First-principles data

formula, space group, system, method, remark, result, measured
Ba2CuPtGe6, Amm2, -, DFT (LDA), -, theoretical electronic band gap 0.00 eV, -
As4 Cd3 Hg1 Sb4, No. 160, "(0001) biaxial strain, ε = +4.5%", DFT-PBEsol, doubtful, ΔE vs. the undeformed cell 22.14 meV atom⁻¹, -
3R-niobium(IV) sulfide, -, -, GFN1-xTB (tight binding), doubtful: it relaxed to a cell whose proportions differ from the given one's by over 8%, average DOS within approximately ±0.4 eV of the Fermi level 0.991 states/eV per atom; maximum phonon frequency at Γ (simulation cell) 342.7 1/cm, -
KAgAlF6, C2, -, optB88-vdW, -, average DOS within approximately ±0.2 eV of the Fermi level 0.783 states/eV per atom, -
Hf1 La2 O5, No. 63, -, HSEsol+SOC, -, theoretical min. direct gap 5.002 eV, -
discandium trisulfide (Sc2S3), No. 12, -, DFT-PBEsol, -, average volume per atom 20.6 Å³/atom, -
gamma-Ge3N4, Fd-3m, at 10 GPa, DFT-PBEsol, without LO-TO splitting, highest optical phonon frequency at Γ 878 1/cm, "Ge3N4 (Fd-3m) at ambient pressure: highest zone-centre phonon 854 cm⁻¹ (polycrystal, Raman)"
Cs2 O4 Pb1 Zn2, No. 12, -, DFT-PBEsol, -, mass per unit volume 6.694 g/cm^3; mean nearest-neighbour distance 2.257 Å; unit-cell edge length a 14.13 Å; unit cell dimension b 3.582 Å; unit-cell edge length c 6.921 Å; β angle of the conventional unit cell 108.9 deg, -
Cu2 Se5 Sr2 Ti1, No. 12, -, MACE-MPA-0 (machine-learned potential), -, G_Hill 22.66 GPa; polycrystalline Young's modulus (Hill) 58.21 GPa; isotropic Poisson ratio (VRH) 0.284; isotropic aggregate V_P 3.774 km s⁻¹; S-wave velocity of the polycrystalline material 2.071 km s⁻¹; Debye temperature derived from elastic moduli 240.3 K, -
Pt1 Sn8 Zn3, No. 221, -, HISS, -, average volume per atom 24.2 Å³/atom, -
Ir1 La2 Rh1, No. 225, -, r²SCAN+D3(BJ)-ATM, doubtful, avg. Fermi velocity v_F 3.744 10⁵ m/s, -
SnFBr, C2/m, at 8 GPa, rVV10, without LO-TO splitting, highest optical phonon frequency at Γ 278 1/cm, -
Mg1 Pd1 Zn1, No. 38, -, DFT-r2SCAN, -, mass per unit volume 7.090 g/cm^3; mean nearest-neighbour distance 2.681 Å; unit-cell edge length a 4.154 Å; unit cell dimension b 3.504 Å; unit-cell edge length c 12.62 Å; average of the 12 shortest interatomic distances from the Pd site 2.803 Å, -
Cd2Zn3SSe4, R3m, -1.5% biaxial strain in the (11-20) plane, DFT-PBEsol, -, theoretical min. direct gap 0.770 eV, -
Ga2 Ru3 Zn1, No. 123, -, v2-sregTM, -, average DOS within approximately ±0.2 eV of the Fermi level 1.085 states/eV per atom, -
Ba5 Bi2 O1 Se1, No. 123, -, MACE-MPA-0 (machine-learned potential), -, formation enthalpy -1.54 eV per atom, -